* cubic boron monoarsenide: LDA polycrystalline shear modulus in the Voigt-Reuss-Hill approximation 135.4 GPa, Young's modulus (Voigt–Reuss–Hill average) 308.9 GPa, elastic constant C11 288.9 GPa, elastic constant C12 70.79 GPa, elastic constant C44 156.4 GPa, polycrystalline Poisson's ratio ν (Hill average) 0.141 [measured: shear modulus = 128 GPa (cubic), Young's modulus = 388 GPa (cubic, single crystal), C11 = 291 GPa (single crystal, 295 K, picosecond interferometry), C12 = 79.5 GPa (cubic, single crystal, 298 K), C44 = 149 GPa (zinc blende, single crystal, 300 K, picosecond ultrasonics with literature bulk modulus), Poisson's ratio = 0.22 (cubic)]
* Al5PAs4 (space group #82), (100) facet, 8.9-Å-thick slab: PBEsol mean nearest-neighbour distance 2.427 Å, film thickness (nucleus to nucleus) 7.940 Å, smallest interatomic separation 2.377 Å